Task: estimate the HSE06 result for the (0001) facet of 3R-WS₂ (S termination above W, from the bulk band edges).
Answer: ionization potential (IP) 5.40 eV
Measurements on WS2 (R3m) find an ionisation energy of 5.74 eV (film, 1 layer).

Q: What does r2SCAN give for the (130) facet of Sr₂ZnHfS₅ (space group Cmc2₁) (S termination above S and S, from the bulk band edges)?
A: The ionization potential (IP) is 5.81 eV.